Computed values

1. IrV3O8 in C2/m, no. 12: PBEsol near-Fermi-level density of states (DOS, window half-width ≈ 0.4 eV) 0.454 states/eV per atom, spin polarization near the Fermi level 47.19 %, largest on-site spin moment 0.548 μB
2. titania in Fd-3m, no. 227: HSEsol theoretical bandgap 4.9 eV [measured: TiO2 (anatase, I41/amd): band gap 3.21 eV]
3. alpha-pentatantalum trisilicide in I4/mcm, no. 140, +0.5% biaxial strain in the (110) plane: r2SCAN a 6.536 angstrom, unit-cell parameter c 11.93 angstrom, density 12.89 g/cm^3, average distance from each atom to its closest neighbor 2.561 angstrom, shortest center-to-vertex distance in the Ta coordination polyhedron 2.559 angstrom, longest Ta–neighbour distance in the first coordination sphere 3.220 angstrom [measured: unstrained Ta5Si3 (I4/mcm): a = 6.516, c = 11.873 Å (experimental value quoted from Jiang and Junru 1988), density 13.06 g/cm³ (given as specific gravity)]
4. SrNb2C2 in P2/m, no. 10, +1% biaxial strain in the (010) plane: SevenNet-l3i5 (machine-learned potential) elastic strain energy 2.570 meV/atom, mean in-plane stress (negative in compression) 2.259 GPa
5. alpha-cristobalite germania in P4_12_12, no. 92, +2.4% biaxial strain in the (001) plane: LDA V/N 14 Å^3/atom [measured: unstrained GeO2 (P42/mnm): volume 9.23 Å³/atom (diffraction)]
6. CdSbAlS4 in I-4: PBEsol V/N 25 Å^3/atom
7. Rb2PbSeSO6 in R-3m, no. 166, on the lattice of Rb2CdSeSO6: r2SCAN average distance from each atom to its closest neighbor 1.913 angstrom, average distance from the Pb site to its 6 nearest neighbors 2.502 angstrom
8. HfGeSi4N8 in R3m, no. 160: GFN1-xTB (tight binding) V/N 10 Å^3/atom
9. Sr2BiTaO6 in P4/mmm, no. 123: MACE-MPA-0 (machine-learned potential) V/N 16 Å^3/atom
10. BeCe2As2Te in P-6m2, no. 187, at 1.5 GPa: PBEsol theoretical bandgap 0.0 eV
11. Na13LiMn2O9 in P3, no. 143: PBE+U magnetic moment 0.4 μ_B/atom
12. rutile SnO2 in P42/mnm, +2.25% shear strain between [100] and [001]: PBE theoretical bandgap 0.9 eV [measured: unstrained SnO2 (P42/mnm): band gap 3.6 eV (bulk)]
13. MgZn5O6 in P3m1, no. 156, +1% biaxial strain in the (0001) plane: PBEsol out-of-plane strain normal to (0001) -1.050 %
14. Sr2Ag2AsBi in P-6m2: PBEsol formation energy per atom -0.7 eV/atom
15. TiSi3O8 in C2, no. 5: PBE formation energy per atom -2.7 eV/atom
16. Cu2SeSO8 in Amm2, no. 38, -3% biaxial strain in the (001) plane, other dimensions held: PET-OMat-S+D3(BJ) (machine-learned potential) elastic strain energy 11.93 meV/atom, mean in-plane stress (negative in compression) -6.086 GPa